Simulation summary

LuCuF2Cl2 in P4mm by vdW-DF-cx (remark: doubtful) → hole effective mass (harmonic mean over directions) 0.942 mₑ
RbSbRu2O6 in P4/mmm by SevenNet-l3i5 (machine-learned potential) → cell volume per atom 12.6 Å^3/atom
As2CdSrZn in P3m1, no. 156, (0001) in-plane biaxial strain of +2% by GGA-PBEsol (remark: without LO-TO splitting) → highest Γ-point phonon frequency 180 1/cm
GeSb2Te4, isolated sheet by revPBE → theoretical energy gap 0.31 eV
CuO4PbSr in I4mm, no. 107 by GGA-PBEsol → cell parameter a 3.823 Å, c lattice constant 12.16 Å, density 7.893 g/cm³, average nearest-neighbour interatomic distance 2.064 Å
Sn2Ge2SeSTe2 in Pm by rev-vdW-DF2 → cell parameter a 4.790 Å, b lattice parameter 4.089 Å, c lattice constant 11.30 Å, density 5.620 g/cm³, average nearest-neighbour interatomic distance 2.681 Å, interaxial angle β in the conventional cell 90.25 degrees
Ga6Te3SeS2, sheet by LDA → theoretical lowest direct bandgap 1.437 eV
KLiTa2O6 in Pmm2 by GGA-PBE → effective mass of electrons 0.48 mₑ
RuPdGe2 in Pmn21, +0.75% biaxial strain in the (100) plane by r²SCAN → cell parameter a 3.208 Å, b lattice parameter 5.796 Å, c lattice constant 6.626 Å, density 9.509 g/cm³, average nearest-neighbour interatomic distance 2.483 Å, shortest Pd nearest-neighbour distance 2.460 Å
body-centered cubic Ag by GGA-PBEsol (remark: doubtful) → energy relative to fcc 31.07 meV/atom
B1 AlP by PET-MAD-S 1.6 (machine-learned potential) → bulk modulus 105 GPa [observed: AlP (F-43m): bulk modulus = 95 GPa]
CdS2SeZn2 in P3m1, no. 156, (0001) in-plane biaxial strain of +2.4% by HSE06@PBE → theoretical energy gap 1.69 eV
fcc Ni by GGA-PBE → cell volume per atom 10.9 Å^3/atom [observed: volume = 10.94 Å³/atom (diffraction)]
ScLuAlInO6 in R3 by SevenNet-0 (machine-learned potential) → GH 63.64 GPa, polycrystalline Young's modulus (Hill) 164.4 GPa, C11 271.8 GPa, C12 104.0 GPa, C13 64.21 GPa, C33 198.2 GPa
C5Ti2V2W in R3m, no. 160 by GGA-PBE → formation energy -0.55 eV atom⁻¹
Pt3Al in Pm-3m, on the lattice of Pt3In by GGA-PBE → DOS within ~0.2 eV of EF 0.761 states/eV per atom, average Fermi velocity 3.580 10⁵ m/s